At the PBEsol level, the (100) surface of Fe3CoNi3 (space group Imm2) (6.2 Å film) shows a work function φ of 4.41 eV. At the LDA (VWN) level, ordered Sn₀.₅Ge₀.₅O₂ (space group Pnc2, No. 30) (remark: doubtful: it includes the strain energy of another functional's geometry) shows a ΔH_mix relative to SnO₂ (Pbcn) and GeO₂ (Pbcn) of 35.57 meV/atom. According to PBEsol, neutral interstitial F in ordered Ge₀.₅Si₀.₅O₂ (space group C222₁, No. 20) (24-atom cell) has a net μ_spin per cell of 1 μB and a highest spin moment of any atom of 0.456 μB. According to PBEsol, a (100) slab of ordered PbSe₀.₈Te₀.₂ (space group C2/m, No. 12) (12.6 Å film) has an average nearest-neighbor distance of 2.896 Å, a slab thickness between the outermost nuclei of 11.18 Å and a minimum nearest-neighbour distance of 2.807 Å. At the SevenNet-0 (machine-learned potential) level, MgCd₃Se₂Te₂ (space group P3m1, No. 156) shows a GH of 10.95 GPa, a VRH-averaged elastic modulus E of 29.99 GPa, an elastic stiffness constant C11 of 50.96 GPa, an elastic stiffness constant C12 of 31.54 GPa, an elastic stiffness constant C13 of 29.08 GPa and an elastic stiffness constant C33 of 64.36 GPa. According to PBEsol, a (112̄0) slab of CuGaSSe (space group P3m1, No. 156) (3.9 Å film) has a surface energy γ of 0.24 J/m². According to WC, substitutional I on the S site in a sheet of MoS₂ (7.14% I) (remark: doubtful) has a work function φ of 4.60 eV. At the PET-MAD-S 1.6 (machine-learned potential) level, In₃NPAs (space group P3m1, No. 156) shows a ΔHf of -0.11 eV atom⁻¹. According to mBJ, N substituting for O (site 3 of 5) in Sc2GeSiO7 (space group Cm) (14.3% N) (remark: doubtful) has a calculated widest gap in the density of states around EF of 3.767 eV. According to LDA, the (11-20) surface of ZrBeSi (space group P63/mmc) (5.6 Å film) (remark: doubtful: it includes the strain energy of another functional's geometry) has a surface energy γ of 2.79 J/m². At the r2SCAN level, substitutional Sb on the Ge site (next to 1 Ge and 3 Si) in ordered Ge₀.₇₅Si₀.₂₅ (space group R3m, No. 160) (1 in 21) shows a lattice parameter a of 3.988 Å, a c of 19.56 Å, an avg. dopant–NN distance (4 neighbors) of 2.616 Å and a relative change in volume per atom of 1.870 %. According to PBEsol, a (010) slab of α-V₂O₅ (space group Pmmn, No. 59) (5.8 Å film) has an average nearest-neighbor distance of 1.694 Å, a slab thickness between the outermost nuclei of 4.395 Å and a minimum nearest-neighbour distance of 1.586 Å. At the PBEsol level, Sc3InGa2N6 (space group P3m1) shows a direction-averaged hole mass mh (harmonic mean) of 0.644 m_0, a GH of 56.44 GPa, a VRH-averaged elastic modulus E of 150.7 GPa, an elastic stiffness constant C11 of 238.9 GPa, an elastic stiffness constant C12 of 117.8 GPa and an elastic stiffness constant C13 of 120.0 GPa. At the PET-OMat-S+D3(BJ) (machine-learned potential) level, Si₈C₇N (space group P4̄m2, No. 115) (far pair) shows a binding energy Eb of the defect pair (negative for attraction) of 1.014 eV. At the PBEsol level, a (110) slab of chalcopyrite CuGaSe₂ (4.0 Å film) shows a surface energy γ of 0.37 J/m². According to PBE, CsNbWO₆ (space group Imma, No. 74) has a calculated band-gap energy of 2.74 eV. Measurements on CsNbWO6 (alloy, Fd-3m) find a band gap of 3.5 eV (diffuse reflectance). At the rev-vdW-DF2 level, a neutral vacant W site in ordered W₀.₅Mo₀.₅Te₂ (space group P6̄m2, No. 187) (24-atom cell, from the pure elements) shows a formation energy of 2.37 eV. At the PBE level, a (110) slab of CrFeCoSi (space group F4̄3m, No. 216) (8.0 Å film) (remark: doubtful) shows a surface energy γ of 2.34 J/m². At the HSE06@PBE level, a (112̄0) slab of MgGeN₂ (space group P3m1, No. 156) (6.4 Å film) shows an electron affinity of 3.62 eV. According to LDA, ordered Sn₀.₂₅Si₀.₇₅O₂ (space group Cmmm, No. 65) has a calculated widest gap in the density of states around EF of 3.678 eV and a calculated HOMO-LUMO gap of 3.678 eV. According to PBEsol, a two-dimensional (2D) nanosheet of Hf₂Zr₂TeSe₃S₄ has an IP of 5.49 eV. At the PBEsol level, Ga₂AlAs₃ (space group Pm, No. 6) shows an effective mass of electrons of 0.05 m_0. According to PBE, Li₁₂Cl₉IBr₂ (space group C2/m, No. 12) has a V/N of 18.5 Å³ per atom. At the SevenNet-0 (machine-learned potential) level, WMo₂ (space group Fmmm, No. 69) shows a ΔHf of -0.02 eV atom⁻¹. At the vdW-DF-C09 level, a neutral Ge-on-Si antisite in Ti3Co3GeSi2 (space group P31m) (27-atom cell) shows a mean density of states in a window of roughly ±0.4 eV centred on EF of 0.728 states/eV per atom. At the PBEsol level, a (001) slab of galena (PbS) (14.7 Å film) shows an IP of 4.26 eV. In the lab, PbS (Fm-3m) shows an ionisation energy of 5 eV (photoemission threshold). According to RPBE, a (110) slab of AlSb (space group F4̄3m, No. 216) (17.6 Å film) has a surface energy γ of 0.47 J/m². According to LDA, a two-dimensional (2D) nanosheet of 1T-TiSe₂ (1 layer) has a work function φ of 5.59 eV. According to BLYP, HfGe₂N₄ (space group Fd3̄m, No. 227) (remark: doubtful: it includes the strain energy of another functional's geometry) has a ΔH_mix relative to Ge₃N₄ (Fd3̄m) and Hf₃N₄ (Fd3̄m) of 147.7 meV/atom. At the WC level, a (110) slab of MgLuLi₂ (space group Fm3̄m, No. 225) (5.0 Å film) shows a work function φ of 2.60 eV. At the PBEsol level, InSi₂₆C₂₇ (space group F4̄3m, No. 216) (remark: doubtful: the moment doesn't fit the electron count, so bands are partly filled on this k-mesh) shows a highest spin moment of any atom of 0.061 μB. According to HSE06@PBE, the (11-20) surface of ferroelectric LiNbO3 (space group R3c) (7.7 Å film) has an electron affinity of 3.52 eV. Measurements on LiNbO3 (R3c) find an electron affinity of 1.5 eV.